DFT results

Crystal; Space group; Case; Theory; Result; experimental value
TaTiCo6Al4 intermetallic; Pmm2; biaxially strained by -1% in the (001) plane; PBE; "lattice constant a 2.919 Å; lattice constant b 5.762 Å; c 8.823 Å; ρ 7.725 g cm⁻³; average nearest-neighbor distance 2.512 Å; smallest first-neighbour distance of tantalum 2.531 Å"; -
LaOBiS2; P4/nmm; -0.75% uniaxial strain along [110]; PBE+D3(BJ); "lattice constant a 4.007 Å; c 13.96 Å; ρ 6.340 g cm⁻³; average nearest-neighbor distance 2.516 Å; smallest first-neighbour distance of sulfur 2.502 Å; largest S–ligand distance in the first coordination shell 2.863 Å"; unstrained LaOBiS2 (tetragonal layered, CeOBiS2 type, P4/nmm): a = 4.065, c = 13.861 Å (300 K, synchrotron powder XRD)